First-principles data

According to SevenNet-l3i5 (machine-learned potential), monoclinic Ta<sub>3</sub>NbO<sub>10</sub> (Pm, monoclinic) (-2.4% equibiaxial strain in (010)) has a volume of 13.6 Å³/atom. According to GFN1-xTB (tight binding), tetragonal GeSi<sub>4</sub>C<sub>5</sub> (I-4, tetragonal) (-2% strain applied along the [110] axis) has a volume of 11.3 Å³/atom. At the DFT-PBE level, ScBN2 (P4/mmm) shows a volume of 9.4 Å³/atom. At the DFT-r2SCAN level, cubic Mg<sub>3</sub>ZnSe<sub>4</sub> (Pm-3m, cubic) shows a volume of 20.1 Å³/atom. According to DFT-PBEsol, tetragonal TaSiAs (P4/nmm, tetragonal) (+0.5% equibiaxial strain in (001)) has a volume of 16.0 Å³/atom. Experimentally, unstrained TaSiAs (P4/nmm) has a volume of 16.03 Å³/atom (diffraction). According to DFT-PBEsol, orthorhombic TiWSi<sub>4</sub> (Amm2, orthorhombic) (-3.6% strain applied along the [001] axis) has a volume of 13.5 Å³/atom. At the DFT-PBE level, rhombohedral CdZnSeTe (R3m, rhombohedral) (+2.4% equibiaxial strain in (10-10)) shows a volume of 30.8 Å³/atom. According to DFT-r2SCAN, cubic TaO<sub>2</sub> (Pa-3, cubic) has a volume of 10.7 Å³/atom. When TaO2 (I41/a) is measured, the volume is 11.31 Å³/atom (diffraction). At the GFN1-xTB (tight binding) level, Al4SbAs3 (P-43m) (+0.75% biaxial strain in the (001) plane) shows a volume of 22.7 Å³/atom. At the DFT (LDA) level, hexagonal-diamond Ge (P6<sub>3</sub>/mmc, hexagonal) (relaxed from the hexagonal diamond structure) shows a volume of 21.8 Å³/atom. Measurements on Ge (Fd-3m) find a volume of 22.64 Å³/atom (298 K, diffraction). At the DFT-r2SCAN level, tetragonal Ba<sub>3</sub>Zr<sub>2</sub>SnO<sub>9</sub> (P4/mmm, tetragonal) (at p = 4 GPa) shows a volume of 14.3 Å³/atom. According to DFT-PBE, ZrNb2H4 (I41/a) has a volume of 9.8 Å³/atom. At the DFT (LDA) level, orthorhombic Hf<sub>3</sub>ZrO<sub>8</sub> (Pmm2, orthorhombic) (-0.5% strain applied along the [001] axis) shows a volume of 10.6 Å³/atom. According to DFT-PBEsol, hexagonal CdSe (P6<sub>3</sub>/mmc, hexagonal) has a volume of 22.6 Å³/atom. Measurements on CdSe (P63mc) find a volume of 28.05 Å³/atom (diffraction). According to PET-OMat-S+D3(BJ) (machine-learned potential), rhombohedral Mg<sub>6</sub>ZnS<sub>7</sub> (R-3m, rhombohedral) (+2% strain applied along the [0001] axis) has a volume of 17.1 Å³/atom. According to MACE-MPA-0 (machine-learned potential), cubic Ni<sub>2</sub>CuSn (F-43m, cubic) has a volume of 13.4 Å³/atom. As measured, Ni2CuSn (Fm-3m) has a volume of 13.05 Å³/atom (diffraction).